{"compound": "Ge3Cl2Br4", "space_group": "P-3m1", "method": "LDA", "volume per atom [Å³/atom]": 26.4}
{"compound": "orthorhombic Mo13V3", "space_group": "Amm2, #38", "method": "GGA-PBEsol", "volume per atom [Å³/atom]": 14.9}
{"compound": "trigonal AgAuBr6", "space_group": "P312, #149", "method": "GGA-PBEsol", "volume per atom [Å³/atom]": 26.2}
{"compound": "orthorhombic O6TeW", "space_group": "Cmmm, #65", "method": "GGA-PBEsol", "volume per atom [Å³/atom]": 14.6}
{"compound": "orthorhombic BaBi4Cd4S2Sr3", "space_group": "Amm2, #38", "system": "at 6 GPa", "method": "r²SCAN", "volume per atom [Å³/atom]": 28.7}
{"compound": "α-tetrafluoromethane", "space_group": "C2/c, #15", "system": "at 4 GPa", "method": "r2SCAN+D4", "volume per atom [Å³/atom]": 10.1, "measured": "CF4 (C2/c) at ambient pressure: volume = 13.32 Å³/atom (diffraction)"}
{"compound": "trigonal Cd3SSe3Zn", "space_group": "P3m1, #156", "system": "+1.5% uniaxial strain along [1-100]", "method": "GGA-PBEsol", "volume per atom [Å³/atom]": 26.0}
{"compound": "monoclinic C2H6N4S2 (2,5-dithiobiurea)", "space_group": "P2_1/c, #14", "method": "HSE06+D3", "volume per atom [Å³/atom]": 10.7}